## perovskite KZnF3 (Pm-3m)
r²SCAN+rVV10 results
C33: 153 GPa
C44: 37.5 GPa
C66: 37.5 GPa
observed: C44 38.1 GPa

## smithsonite (ZnCO3) (R-3c)
r²SCAN0 results
theoretical lowest direct bandgap: 8.14 eV

## CaGeO3 perovskite (Pnma)
DFT-LDA results
B_0: 203 GPa
observed: bulk modulus 194 GPa (GdFeO3-type perovskite, isothermal, from high-pressure compression)

## rutile manganese(II) fluoride (P42/mnm)
LAK results
m_spin(Mn): 4.24 μB
observed: ordered moment 5 μB (rutile, for Mn)

## antifluorite rubidium sulfide (Fm-3m)
AM05 results
V/N: 39 Å3/atom
observed: volume 37.31 Å³/atom (diffraction)

## K2ReH9 (P-62m)
r2SCAN meta-GGA results
V/N: 12 Å3/atom
observed: volume 12.30 Å³/atom (diffraction)

## CrB-type niobium monoboride
PBE+D3 results
E_form: -0.8 eV/atom

## BaLa2In2S7 (Pbam)
GGA-PBEsol results
E_form: -1.6 eV/atom

## hcp thallium
LAK results
longitudinal acoustic velocity (v_L): 1.66 km/s
transverse sound velocity: 0.711 km/s
Debye temperature θ_D: 71.4 K
observed: longitudinal speed of sound 1630 m/s (293 K), transverse speed of sound 480 m/s, Debye temperature 78.5 K (α, A3)

## Fe2Ca3Si3O12 (Ia-3d)
vdW-DF2 results
length of lattice vector a: 12.321 Å
observed: a = 12.04 Å (garnet)

## Ag2KPS4 (I-42m)
BLYP results
theoretical E_gap: 1.2 eV
observed: optical gap 2.92 eV (at an unstated temperature, from a Tauc plot)

## ilmenite iron(II) titanate (R-3)
optB88-vdW results
length of lattice vector a: 5.069 Å
cell length c: 13.999 Å
observed: a = 5.091, c = 14.056 Å (ilmenite, natural terrestrial crystal, near stoichiometric, X-ray diffraction)

## In3Yb (Pm-3m)
RPBE results
V/N: 27 Å3/atom
observed: volume 24.60 Å³/atom (diffraction)

## TbMnO3 (Pnma)
GGA-PBEsol results
remark: in its own antiferromagnetic order; 4f moments left out
magnetic moment per atom: 0.0 μB/atom

## antiferroelectric orthorhombic sodium niobate (Pbcm)
r²SCAN0 results
length of lattice vector a: 5.465 Å
b-axis length: 5.542 Å
cell length c: 15.353 Å
observed: a = 3.915 Å (perovskite, on the paper's own axes)

## KOH (potassium hydroxide) (P21/c)
optB86b-vdW results
E_form: -1.4 eV/atom
observed: KOH (P21/m): formation enthalpy -424.8 kJ/mol (298 K)